Calculated properties

Calculations on ZnTe in F-43m (-1% biaxial strain in the (001) plane) with r2SCAN yield an energy relative to the unstrained cell of 1.250 meV/atom and a mean in-plane stress, positive in tension of -0.709 GPa.
With LDA, we obtain for tetragonal SnGa2ZnN4 in I-42m, #121 a hole mass (harmonic mean over directions) of 0.254 m_e.
With PBEsol, we obtain for Pt3Cu in I4/mmm (on the lattice of Co3Cu) a lowest optical phonon at the zone centre (negative if imaginary) of 185.0 cm⁻¹.
With PBEsol, we obtain for monoclinic Ag3Hg2 in C2/m, #12 a bulk modulus of 99 GPa.
With SevenNet-l3i5+D3(BJ) (machine-learned potential), we obtain for triclinic TaCsOBrF3 in P1, #1 (remark: without LO-TO splitting) a highest zone-center phonon of 634 cm⁻¹.
Calculations on orthorhombic CdInScSe3 in Cmcm, #63 with r2SCAN (remark: doubtful: this method may have relaxed the cell to another structure than the given one) yield a mean electronic relative permittivity of 9.515.
Calculations on CaFeO4 in I41/a with HSE06 (remark: without LO-TO splitting) yield a highest zone-center phonon of 892 cm⁻¹.
With CHGNet 0.3.0 (machine-learned potential), we obtain for monoclinic NiCo2Ru2 in P2/m, #10 (-1% biaxial strain in the (001) plane) a volume of 12.2 Å³ per atom.
Calculations on orthorhombic CaCs2I3Cl in Immm, #71 with r2SCAN yield a volume of 46.6 Å³ per atom.
With LDA, we obtain for monoclinic W2MoNb2Al in C2/m, #12 (remark: doubtful: it includes the strain energy of another functional's geometry) an energy of mixing from AlNb2Mo3 and AlNb2W3 in the Cmmm structure of 9.668 meV/atom.
Calculations on Cs2TeCl4I2 in I4/mmm with r2SCAN (remark: without LO-TO splitting) yield a highest zone-center phonon of 260 cm⁻¹.
With HISS, we obtain for Pd2Au2Zn in I4/mmm a volume of 15.6 Å³ per atom.
Calculations on tetragonal Al2ScN3 in I-4m2, #119 (+2% uniaxial strain along [001]) with r2SCAN yield a lattice constant a of 3.178 Å, a lattice constant c of 13.97 Å, a density of 3.317 g/cm³, a mean distance to the nearest neighbour of 1.946 Å, a shortest distance from Al to its first shell of neighbours of 1.918 Å and a longest distance from Al to its first shell of neighbours of 1.920 Å.
Calculations on tetragonal Al2GaSb3 in I-4m2, #119 (at 1 GPa) with r2SCAN (remark: without LO-TO splitting) yield a highest zone-center phonon of 346 cm⁻¹.
Calculations on SrPH in R3m with rMGGAC yield a theoretical smallest direct gap of 2.320 eV.
With WC, we obtain for TiFeCoGa in F-43m a density of states within about 0.2 eV of the Fermi level of 0.198 states/eV per atom and a mean Fermi velocity of 2.268 10⁵ m/s.
With r2SCAN, we obtain for Nb3MoW2Ru3Ni3 in P-1 a volume of 14.3 Å³ per atom.
With r²SCAN+rVV10, we obtain for orthorhombic GaAlAu4Ba2Ge2 in C222, #21 a volume of 22.7 Å³ per atom.
Calculations on Y2ZnPt3 in R-3m with rVV10 yield a density of states within about 0.2 eV of the Fermi level of 0.494 states/eV per atom.
With GFN1-xTB (tight binding), we obtain for PbGeSi6 in Amm2 a shear modulus (Hill average) of 29.44 GPa, a Young's modulus (Hill average) of 76.21 GPa, a Poisson's ratio (Hill average) of 0.294, a longitudinal speed of sound in a polycrystal of 5.161 km/s, a transverse speed of sound in a polycrystal of 2.786 km/s and an elastic Debye temperature of 318.6 K.
Calculations on L10 IrV in P4/mmm, #123 with PBEsol yield a volume of 13.5 Å³ per atom. Experiment gives it a volume of 14.00 Å³/atom (diffraction).
With LDA, we obtain for trigonal In2PAs in P3m1, #156 a formation energy of -0.20 eV per atom.
With PBEsol, we obtain for weberite-type La3TaO7 in Cmcm (-3% uniaxial strain along [010]) a lowest optical phonon at the zone centre (negative if imaginary) of 55.95 cm⁻¹, a mean electronic relative permittivity of 4.968 and a long-wavelength refractive index (mean over directions) of 2.229.
Calculations on orthorhombic Mg3Te2Se in Immm, #71 with PBEsol (remark: without LO-TO splitting) yield a highest zone-center phonon of 228 cm⁻¹.